When InS6Y3 in R3 is calculated with HSE06, the calculated min. direct gap is 3.08 eV. When Mn2GaPaO6 in R3 is calculated with HSE06, on the structure from r2SCAN, of the electrons alone, at long wavelengths, the double refraction is 0.067 and the n is 2.076. Measurements on PbTiO3 (P4mm) find a thermal conductivity of 2 W/(m K) (single crystal). We ran r2SCAN on pre-perovskite lead titanium oxide and found that its a-axis lattice thermal conductivity at 300 K (r2SCAN, phonon BTE) is 1.10 W m⁻¹ K⁻¹, its r2SCAN lattice thermal conductivity κ_L in the b direction at 300 K from the phonon Boltzmann equation is 1.10 W m⁻¹ K⁻¹, its r2SCAN BTE lattice thermal conductivity along c at 300 K is 2.98 W m⁻¹ K⁻¹, its thermal-conductivity-weighted median phonon mean free path at 300 K from r2SCAN BTE calculations is 4.6 nm, its isotopically pure average lattice thermal conductivity at 300 K (r2SCAN, BTE) is 1.73 W m⁻¹ K⁻¹ and its τ_4ph⁻¹/τ_tot⁻¹ for heat-carrying modes (r2SCAN-BTE, T = 300 K) is 22.0 %. When silver tetrathiophosphate (Ag3PS4) in Pmn21 is calculated with r2SCAN, the ion-clamped dielectric constant is 6.42, the lowest Γ-point optical vibrational wavenumber is 23 cm-1, the maximum zone-center phonon frequency with LO-TO splitting is 542 cm-1 and the average polar-mode frequency ⟨ω⟩ is 121 cm-1. When S3Sc4 in Cmmm is calculated with r2SCAN, the incompressibility is 93 GPa. We ran r2SCAN on AuS2Y (10-10) in P63/mmc and found that its ionization potential is 5.97 eV. We ran PBEsol on MgTh (103) in P4/nmm and found that its work function Φ is 3.60 eV. When Al6Ti7 in I4/mmm is calculated with r2SCAN, the cell volume per atom is 16.2 A^3/atom. We ran Boltzmann equation in r2SCAN+U on 9R-barium manganite (remark: without scattering by spins) and found that its κ_lat anisotropy ratio (max/min) at 300 K from BTE calculations using r2SCAN with a Hubbard U correction is 1.20, its minimum over directions of the lattice thermal conductivity κ_l at 300 K from Boltzmann transport using r2SCAN with a Hubbard U correction is 5.92 W m⁻¹ K⁻¹ and its κ_l,avg at T = 300 K from r²SCAN+U is 6.32 W m⁻¹ K⁻¹. We ran strained cells' levels (r2SCAN, without spin-orbit coupling) on BSe3Tl in Cc and found that its hole deformation potential Ξ_h is 0.8 eV. We ran r2SCAN on Ta3NbC in C2/m and found that its ρ is 13.77 g/cc, its energy relative to competing phases is 90 meV/atom, its cohesive energy E_c is 7.91 eV/atom and its density of states at the Fermi energy is 0.59 per eV per atom. We ran HSE06+D3 on Cu2ZnSiTe4 in I-42m and found that its cell volume per atom is 25.5 A^3/atom. When Ag2F6GaNa (010) in P21/c is calculated with r2SCAN, the ionization potential is 6.99 eV. When BeMgP4Sn2 in I-4 is calculated with HSE06+D3, the ΔE_f is -0.31 eV/atom. When Nb2N (P-31m) is measured, the formation enthalpy is -255.6 kJ/mol (298.15 K, combustion bomb calorimetry). We ran r2SCAN on beta-Nb2N in P-31m and found that its ΔE_f is -1.06 eV/atom. When Co7Fe3 in C2/m is calculated with r2SCAN, the hyperbolic bandwidth is 0.00 eV, the C* is 1, the color coordinate L* is 77, the a* is 1, the b* (yellowness/blueness) is 0.0 and the smallest eigenvalue of the plasma frequency tensor is 7.20 eV. When BeTe2Zn in P-4m2 is calculated with AMSET without the carriers' screening of phonons (r2SCAN's bands fitted to HSE06's, with spin-orbit coupling), the POP share of the total electron scattering rate at 300 K (pure crystal) is 96 %, the AMSET n-type PF_best/PF_worst at 300 K and the optimal doping for the best axis is 1.4, the AMSET power factor at 300 K and optimal electron doping along the most favourable axis is 4.7 μW/(cm K²), the AMSET n-type conductivity at 300 K for n = 10¹⁹ cm⁻³ is 142 S/cm and the AMSET-calculated mobility at 300 K for an electron concentration of 10¹⁹ cm⁻³ is 89 cm² V⁻¹ s⁻¹. We ran HSE06, on the structure from r2SCAN+rVV10, of the electrons alone, at long wavelengths on Ge2Se2Te in Cc and found that its HSE06 birefringence is 0.529 and its HSE06 refractive index is 2.556. We ran r2SCAN's bands fitted to HSE06's (with spin-orbit coupling) on BaIn4Se7 in Pmn21 and found that its E_g of the adopted band structure in HSE06 with spin-orbit interaction is 2.02 eV. We ran Boltzmann equation in the hybrid HSE06 on AgHg2InTe4 in I-42m (temperature: 300) and found that its HSE06-BTE average phonon linewidth normalized by frequency at 300 K is 5.97 % and its HSE06 BTE fraction of phonon thermal conductivity arising from intermode tunneling at 300 K is 5.74 %. We ran Boltzmann equation in r2SCAN on M-type gadolinium tantalate and found that its off-diagonal share of κ_lat at 300 K with the r2SCAN meta-GGA is 6.80 % and its mean phonon Γ/ω (r2SCAN, 300 K) is 2.2 %. When CoRuSc in Imma is calculated with PBEsol, the magnetic moment is 0.00 μB/atom. Experimentally, Sb2S3 (amorphous) has a formation enthalpy of -151 kJ/mol, or -0.313 eV/atom (298 K, orange form). When antimony(III) sulfide (Sb2S3) in R-3m is calculated with rev-vdW-DF2, the ΔE_f is -0.27 eV/atom. When BeIn2Te4 in I-4 is calculated with r2SCAN+rVV10, the ρ is 5.62 g/cc, the energy relative to competing phases is -4 meV/atom and the cohesive energy E_c is 3.18 eV/atom.